Simulation summary

r2SCAN predicts that a zirconium-on-tantalum substitution in TiTaGe in I4/mmm (substituted fraction x = 1/10) has a lattice parameter a of 3.801 Å, a cell length c of 14.25 Å, a mean distance between the dopant and its 12 nearest neighbours of 2.892 Å and a change in average atomic volume of 0.809 %.
r2SCAN+rVV10 predicts that a germanium-on-selenium substitution (site 1 of 3) in HfSe3 in P2_1/m (substituted fraction x = 1/24) has a lattice parameter a of 5.287 Å, a b of 3.699 Å, a cell length c of 9.441 Å, an average distance from the dopant site to its nearest neighbor of 2.376 Å and a change in average atomic volume of -2.932 %.
HSE06 predicts that a 2D slab of ordered BiSbSe1.5Te1.5 has a lattice parameter a of 4.200 Å, a b of 7.254 Å and an out-of-plane distance between the outermost atoms of 7.617 Å.
HSE06 predicts that aragonite CaCO3 in Pnma has a lattice parameter a of 5.771 Å, a b of 4.965 Å, a cell length c of 7.963 Å, a mass per unit volume of 2.914 g/cm^3, a mean distance to the closest neighbouring atom of 1.504 Å and a minimum interatomic distance of 1.273 Å. Measurements on it find a = 5.742, b = 4.961, c = 7.97 Å (diffraction, on the paper's own axes) and a density of 2.93 g/cm³ (aragonite, specific gravity).
r2SCAN predicts that a ruthenium-on-iridium substitution (13-fold site) in HfIr5Al4 in P4/mmm (substituted fraction x = 1/20) has a lattice parameter a of 2.982 Å, a cell length c of 15.91 Å, a mean distance between the dopant and its 13 nearest neighbours of 2.808 Å and a change in average atomic volume of -0.001 %.
PBEsol gives Zr2CoPt3Si4 in P-4m2 a lattice parameter a of 3.792 Å and a cell length c of 10.61 Å.
HSE06+D3 gives AgInP2Se6 in P-31c a lattice parameter a of 6.500 Å, a cell length c of 13.69 Å, a mass per unit volume of 5.029 g/cm^3, a mean distance to the closest neighbouring atom of 2.313 Å and an average spacing between adjacent layers of 6.844 Å. Experimentally, it has a = 6.473 Å (295 K, powder X-ray diffraction).
r2SCAN gives As substituting for N (site 8 of 8) in YScN2 in R3m (1 in 24) a lattice parameter a of 3.359 Å, a cell length c of 65.68 Å, a mean distance between the dopant and its 6 nearest neighbours of 2.583 Å and a change in average atomic volume of 2.818 %.
r2SCAN gives RhCuSe4 in P2/m a lattice parameter a of 4.965 Å, a b of 3.636 Å, a cell length c of 6.875 Å, a mass per unit volume of 6.459 g/cm^3, a mean distance to the closest neighbouring atom of 2.415 Å and a lattice angle β of the conventional cell of 92.27 °.
PBEsol gives La substituting for Ba in Ba2ScRuO6 in Fm-3m (1 in 6) (remark: not the ground state) a lattice parameter a of 8.055 Å, a mean distance between the dopant and its 12 nearest neighbours of 2.774 Å and a change in average atomic volume of -0.975 %.
r2SCAN gives SrPdAuAsSb in P4/nmm a lattice parameter a of 4.668 Å, a cell length c of 10.52 Å, a mass per unit volume of 8.518 g/cm^3, a mean distance to the closest neighbouring atom of 2.822 Å and a Sb–neighbour distance averaged over the 5 closest atoms of 2.687 Å.
r2SCAN predicts that post-perovskite NaZnF3 has a lattice parameter a of 3.037 Å, a b of 10.00 Å and a cell length c of 7.413 Å.